LiRuGa2 (Fm-3m): calculated and measured properties

Lattice constant a: calculated: DFT-PBEsol 5.983 Å; DFT-r2SCAN 6.001 Å; DFT-PBE 6.07 Å | measured: 6.077 Å (diffraction)
Volume: calculated: DFT-PBEsol 13.37 Å³/atom; DFT (LDA) 12.95 Å³/atom; DFT-r2SCAN 13.51 Å³/atom; MACE-MPA-0 (machine-learned potential) 13.66 Å³/atom; MS2 13.46 Å³/atom; PBEsol+SOC 13.41 Å³/atom; revTPSS 13.31 Å³/atom; AM05 13.32 Å³/atom; PET-MAD-S 1.6 (machine-learned potential) 13.52 Å³/atom; PET-OMat-S (machine-learned potential) 13.97 Å³/atom; DFT-PBE 13.96 Å³/atom; rev-vdW-DF2 13.75 Å³/atom; PW91 14 Å³/atom; SevenNet-l3i5 (machine-learned potential) 14.01 Å³/atom | measured: 14.03 Å³/atom (diffraction)